First-principles data

crystal, space group, case, functional, calculated band gap [eV], experiment
InGaS3, No. 36, -, rev-vdW-DF2, 1.52, InGaS3 (P61): band gap = 2.73 eV (imaging spectroscopic ellipsometry)
β-Lu2Si2O7, -, -, DFT-HSE06, 6.51, "optical gap = 7.15 eV (10 K, exciton peak in synchrotron VUV luminescence excitation)"
YSO, No. 8, -, DFT-HSE06, 3.64, -
Ba3Sc2Cu2O5S2, No. 139, +1% biaxial strain in the (110) plane, DFT-PBEsol, 1.63, "unstrained Ba3Sc2Cu2O5S2 (I4/mmm): band gap = 3.27 eV (powder, diffuse reflectance)"
B2 UBi, -, -, DFT-HSE06, 0.00, -
Pb5MgSe3Te3, P3m1, -, DFT-HSE06, 0.83, -
PdSnTeSe3, No. 4, +1% uniaxial strain along [010], DFT-r2SCAN, 0.15, -
CsInSe2, C2/c, -, DFT-HSE06, 2.97, CsInSe2 (phase not stated): band gap = 2.81 eV
HfCoSn, No. 189, -, DFT-r2SCAN, 0.00, -
WTiSSe3, No. 12, at 1.5 GPa, r²SCAN+D3(BJ), 0.00, -
Pd2Ni3GeSi3, Amm2, -, WC, 0.00, -
ordered W0.5Mo0.5S0.5Se1.5, No. 11, at 0.5 GPa, r²SCAN+D3(BJ), 0.96, -